First-principles data

Ba2MgS2Br2 (I4/mmm) by HSE06 => calculated E_g^dir 3.83 eV, calculated band gap with SOC 3.41 eV
ordered Ga0.25Al0.75N (P-43m) by r2SCAN => average atomic basin volume of gallium from Bader analysis 9.2 Å3, average atomic basin volume of aluminum from Bader analysis 3.8 Å3, average atomic basin volume of nitrogen from Bader analysis 16.2 Å3
CsHgTe (Immm) by r²SCAN+rVV10 => ΔH_f -0.78 eV/atom
ordered Cs0.25Na0.75Li3GeO4 (I4/m) by r2SCAN => magnitude of e²qQ/h at the Ge site 16.8 MHz, highest pure quadrupole resonance frequency of germanium 2.80 MHz
C4H4AgN3O2 (Pca2_1) by r²SCAN+rVV10 => volume 10.1 Å3/atom [observed: volume = 10.76 Å³/atom (294 K, diffraction)]
La2Pd4SnP3 (P-4m2) by r2SCAN => average atomic basin volume of lanthanum from Bader analysis 21.0 Å3, average atomic basin volume of palladium from Bader analysis 18.4 Å3, average atomic basin volume of tin from Bader analysis 19.7 Å3, average atomic basin volume of phosphorus from Bader analysis 18.5 Å3
Zr3Cu2Al7 (R-3m) by r2SCAN => volume 16.4 Å3/atom
KYHgSe3 (Cmcm) by r²SCAN + SOC => spin splitting of the valence band 0.00 meV, VB spin-splitting coefficient α 0.00 eV Å, conduction-band spin splitting 0.00 meV, coefficient α of the linear-in-k spin splitting in the conduction band 0.00 eV Å
CsTlTiO3 (Cmcm) by r2SCAN => splitting of the top two valence bands 0.00 eV
Tl4ZrS4 (P-1) by r²SCAN+rVV10 => calculated band gap 1.77 eV
BaNbF6 (P-1) by r2SCAN => largest spin magnetic moment in an atom-centered sphere 0.46 Bohr magnetons
PdCuZn2 (P4/mmm) by r2SCAN => volume 13.2 Å3/atom
K2Li3F5 (Amm2) by r2SCAN => average atomic basin volume of potassium from Bader analysis 18.4 Å3, average atomic basin volume of lithium from Bader analysis 3.1 Å3, average atomic basin volume of fluorine from Bader analysis 16.6 Å3
CrFeB3 (Cmcm) by r2SCAN => nearest-neighbour B–B distance 1.70 Å, minimum iron–boron bond distance d_min 2.09 Å, minimum chromium–boron bond distance d_min 2.27 Å
Zr3Rh2PtZn3 (P-62m) by r2SCAN => shear modulus 42.3 GPa, E 116 GPa, Poisson's ratio 0.38, ρ_calc 9.47 g/cm^3, incompressibility K 154 GPa, universal anisotropy index (5G_V/G_R + K_V/K_R − 6) 0.50
CaIr2Ga2 (I4/mmm) by r2SCAN => average atomic basin volume of calcium from Bader analysis 13.4 Å3, average atomic basin volume of iridium from Bader analysis 23.2 Å3, average atomic basin volume of gallium from Bader analysis 15.4 Å3
HfTaC (P3m1) by r2SCAN => Re ε_r at 633 nm wavelength 7.8, imaginary part of the dielectric constant at a wavelength of 633 nm 16
Cs2HgFeBr6 (I4/mmm) by r²SCAN+U+rVV10 => μ_Fe 3.60 Bohr magnetons
Y2NiRh2 (Immm) by r2SCAN => bare intraband plasma frequency ħω_p 3.34 eV, minimum unscreened plasma energy over polarizations 2.95 eV, energy of the lowest plasmon mode 9.64 eV, solar absorptance of an opaque sample 42 %, visible light transmittance of a 10 nm film 21 %, bandwidth of hyperbolic dispersion 0.00 eV
Ca3Sc2Bi4 (C2/m) by r²SCAN+rVV10 => volume 30.6 Å3/atom
Sr2CaZn4Ga3 (P-4m2) by r2SCAN => minimum zinc–gallium bond distance d_min 2.52 Å, minimum calcium–zinc bond distance d_min 2.89 Å, minimum strontium–gallium bond distance d_min 3.33 Å
NbMnRuGe (F-43m) by r2SCAN => partial DOS of Nb 4d states at E_F per eV and Nb atom 0.092, partial DOS of Mn 3d states at E_F per eV and Mn atom 0.067, partial DOS of Ru 4d states at E_F per eV and Ru atom 0.034, partial DOS of Ge 4s states at E_F per eV and Ge atom 0.00, partial DOS of Ge 4p states at E_F per eV and Ge atom 0.004
Ba5Ga4Se10 (Fmm2) by HSE06 => calculated E_g^dir 2.85 eV, calculated band gap with SOC 2.81 eV
Na3PuBr7 (Cm) by r²SCAN+U => largest spin magnetic moment in an atom-centered sphere 4.03 Bohr magnetons
CoAuSe2 (P21/m) by r2SCAN => N(E_F) including spin-orbit coupling 0.09 per eV per atom
Y5TiP6 (C2/m) by r2SCAN => minimum titanium–phosphorus bond distance d_min 2.64 Å, minimum yttrium–phosphorus bond distance d_min 2.78 Å
AuF3 (R-3c) by r2SCAN => Au spin moment magnitude (with SOC) 0.50 Bohr magnetons
Na2Nb2O5Cl2 (I4/mmm) by HSE06 => calculated band gap 2.88 eV
BaSrGa2 (P4/mmm) by r2SCAN => mean Bader charge on barium atoms 1.12 e, mean Bader charge on strontium atoms 1.26 e, mean Bader charge on gallium atoms -1.19 e
C6H14Cl2FeNO5 (P-1) by HSE06 => calculated E_g^dir 3.64 eV
AcCrPoO6 (P-31c) by r2SCAN => occupation n_3d per Cr atom 4.0, centroid of the occupied Cr 3d PDOS (E_VBM = 0) -2.20 eV, occupation n_6d per Ac atom 0.9, centroid of the occupied Ac 6d PDOS (E_VBM = 0) -3.77 eV, occupation n_5f per Ac atom 0.4, centroid of the occupied Ac 5f PDOS (E_VBM = 0) -3.15 eV
sodium perchlorate (Pnma) by r2SCAN => m_e* (DOS) 0.60 m_0, effective conduction band density of states (300 K) 1.2e+19 cm^-3, energy separation to the next conduction band 1.09 eV, m_h* 7.1 m_0, m*_DOS,h 9.3 m_0, valence band effective density of states N_v at 300 K 7.1e+20 cm^-3